DFT results

Crystal & Space group & Case & lab value & Functional & Remark & Result \\
\hline
SrMg$_5$P$_4$ & P$\bar{3}$m1 & - & - & DFT-r2SCAN & - & elastic Debye temperature θ$_D$ 438.7 K \\
BaMoAsO$_6$ & P312 & - & - & vdW-DF2 & doubtful & cell volume per atom 15.8 Å^3/atom \\
ordered Zr$_{0.5}$Ti$_{0.5}$Te$_2$ & C2/m & [100] axis strained by +2.4%, remaining dimensions unchanged & - & rev-vdW-DF2 & - & density of states within about 0.2 eV of the Fermi energy 0.414 states/eV per atom \\
β-cristobalite SiO2 & I-42d & -2% uniaxial strain along [110] & unstrained SiO2 (rutile (stishovite), P42/mnm): highest zone-centre phonon 967 cm⁻¹ (Raman scattering) & DFT-PBEsol & without LO-TO splitting & highest-frequency Γ mode without LO–TO splitting 1102 1/cm \\
CdAlNO & Pmc2$_1$ & - & - & MACE-MPA-0 (machine-learned potential) & - & minimum optical phonon frequency ω$_{min}$ at the Γ point (imaginary modes negative) 59.94 1/cm \\
MnSiO$_3$ & R$\bar{3}$ & +1.6% biaxial strain in (0001), no Poisson relaxation & - & DFT-HSE06 & - & mean NN distance 1.849 Å; minimum first-shell coordination distance d$_{min}$ of O 1.792 Å; d$_{max}$ from O to its first coordination shell 2.080 Å \\
B$_2$AsSb & R3m & +0.8% equibiaxial strain in (0001) & - & PBEsol+D3 & - & strain energy 1.718 meV/atom; average in-plane stress (tensile positive) 2.391 GPa \\
HfSn$_2$S$_2$Se$_4$ & P3m1 & - & - & rVV10 & - & electron effective mass m* 0.43 m_e \\
CaMgZnAl & F$\bar{4}$3m & pressure: 1.5 GPa & - & HISS+SOC & - & minimum optical phonon frequency ω$_{min}$ at the Γ point (imaginary modes negative) 120.3 1/cm \\
Ba$_2$TiSnSe$_6$ & Fm$\bar{3}$m & - & - & MACE-MPA-0 (machine-learned potential) & without LO-TO splitting & highest-frequency Γ mode without LO–TO splitting 208 1/cm \\
YZnIn$_2$ & P4/mmm & - & - & DFT-r2SCAN & - & calculated density 7.125 g/cm^3; mean NN distance 3.162 Å; cell length a 4.471 Å; c-axis lattice parameter 4.476 Å; average of the 12 shortest interatomic distances from the Y site 3.163 Å \\
Sb$_2$SO$_6$ & C2/c & -2.25% biaxial strain in (010), no Poisson relaxation & - & DFT-r2SCAN & - & minimum optical phonon frequency ω$_{min}$ at the Γ point (imaginary modes negative) 51.75 1/cm; relative permittivity ε$_r$ (electronic contribution, averaged over directions) 4.103; direction-averaged n(0) 2.026 \\
Pd3Cu2Ge & Cmmm & -2% uniaxial strain along [010] & - & DFT-PBEsol & - & minimum optical phonon frequency ω$_{min}$ at the Γ point (imaginary modes negative) 95.76 1/cm \\
Ta$_4$GeC$_2$P & P$\bar{6}$m2 & - & - & DFT-r2SCAN & - & calculated density 12.80 g/cm^3; mean NN distance 2.314 Å; cell length a 3.286 Å; c-axis lattice parameter 11.81 Å; average of the 3 shortest interatomic distances from the Ta site 2.216 Å \\
Ba$_2$ZrSnN$_4$ & I$\bar{4}$ & - & - & DFT-r2SCAN & - & hole conductivity effective mass (directional harmonic mean) 1.003 m_e \\
Pt$_2$CuGa & P4/mmm & - & - & MACE-MPA-0 (machine-learned potential) & - & cell volume per atom 14.3 Å^3/atom \\
ZrZnAl$_2$ & Cmmm & - & - & DFT-r2SCAN & - & cell length a 5.765 Å; lattice parameter b 5.769 Å; c-axis lattice parameter 4.020 Å; calculated density 5.231 g/cm^3; mean NN distance 2.863 Å; average distance between Zr and its 12 nearest neighbours 2.870 Å \\
LiAgTaNbO$_6$ & R3 & - & - & MACE-MPA-0+D3(BJ) (machine-learned potential) & - & cell volume per atom 11.7 Å^3/atom \\
Y$_2$Se$_2$Te & Immm & - & - & DFT-PBEsol & - & hole conductivity effective mass (directional harmonic mean) 0.299 m_e; polycrystalline shear modulus in the Voigt-Reuss-Hill approximation 22.51 GPa; VRH Young's modulus 57.11 GPa; Poisson's ratio (Voigt–Reuss–Hill average) 0.268; v$_L$ (polycrystal) 3.776 km/s \\
SrPd$_2$P$_4$ & I4/mmm & - & - & DFT-HSE06 & - & minimum optical phonon frequency ω$_{min}$ at the Γ point (imaginary modes negative) 67.92 1/cm \\
Sr$_3$Ca$_3$GeO$_8$ & C2/m & -1.5% equibiaxial strain in (001) & - & DFT-r2SCAN & - & d$_{max}$ from Ca to its first coordination shell 2.501 Å; ε$_⊥$ (normal to the (001) plane) 0.866 % \\
Zr$_3$AuAl$_3$Si$_2$ & P$\bar{6}$2m & - & - & vdW-DF3-opt1 & - & density of states within about 0.2 eV of the Fermi energy 0.599 states/eV per atom \\
MnGa & P2$_1$3 & pressure: 10 GPa & - & SOGGA & - & cell volume per atom 12.1 Å^3/atom \\
Cu3Au-type Pt$_3$Pb & - & - & volume 16.71 Å³/atom (diffraction) & DFT-r2SCAN & - & cell volume per atom 17.1 Å^3/atom \\
YLaRu$_2$Sn$_2$ & P4mm & fixed CaLaRu$_2$Sn$_2$ cell & - & mBEEF & - & calculated band gap E$_g$ 0.00 eV \\
RbVTe$_3$ & C222$_1$ & - & - & DFT-r2SCAN & - & minimum optical phonon frequency ω$_{min}$ at the Γ point (imaginary modes negative) 27.42 1/cm \\
ZrFe$_5$ & F$\bar{4}$3m & pressure: 5 GPa & - & DFT-HSE06 & - & magnetic moment 2.04 μB per atom \\
Li$_2$In & I4/mmm & fixed Mg$_2$In cell & - & DFT-PBEsol & doubtful & average Fermi velocity 8.983 10⁵ m/s \\
MgZr$_4$Cu & P4/mmm & - & - & DFT-r2SCAN & - & cell length a 3.169 Å; c-axis lattice parameter 12.71 Å; calculated density 5.890 g/cm^3; mean NN distance 2.993 Å \\
Y$_3$Ni$_2$Au & P4/mmm & - & - & PBEsol+DMFT & - & long-time d-shell moment in the paramagnet (maximum over sites) 0.063 μB; largest instantaneous d-shell magnetic moment 1.008 μB; QP mass enhancement 1.133 \\
NbCoNiSi$_2$ & F222 & - & - & AM05 & - & density of states within about 0.4 eV of the Fermi energy 0.648 states/eV per atom; spin polarisation of the electronic states near the Fermi level 0.77 %; largest atomic spin magnetic moment 0.095 μB \\
SrCaAl$_2$Si$_2$O$_8$F$_2$ & C2 & - & - & mBEEF & - & cell volume per atom 11.2 Å^3/atom \\